DFT results

[HSE06] Cs₃RbO₂ [R3̄m, rhombohedral]: calculated band gap = 1.7 eV
[r2SCAN] monoclinic RbTaO₃: calculated band gap = 4.1 eV
[r2SCAN+SOC] Ti₂RuCN₂ [Imm2, orthorhombic]: calculated band gap = 0.0 eV
[PBE0@PBE] InGa4AlN6 [Cm], (010) surface, 14.7 Å film: calculated band gap = 3.6 eV
[HSE06@PBE] InSe [R3m, rhombohedral], freestanding sheet, 2 layers: calculated band gap = 1.7 eV; vs expt.: InSe (R3m): band gap 1.62 eV (nanostructure, 4 layers, 300 K, Photoluminescence)
[PBE0@PBE] In₂Al₃GaN₆ [P1, triclinic]: calculated band gap = 3.8 eV
[PBE] SrPtAs [P6₃/mmc, hexagonal], (112̄0) face, 10.7 Å film: calculated band gap = 0.0 eV; vs expt.: bulk SrPtAs (P63/mmc): band gap 0 eV (a metal, no gap)
[HSE06@PBE] wurtzite CdTe, (101̄0) face, 4.0 Å film: calculated band gap = 2.4 eV; vs expt.: CdTe (P63mc): band gap 1.47 eV (film, UV-Vis absorption)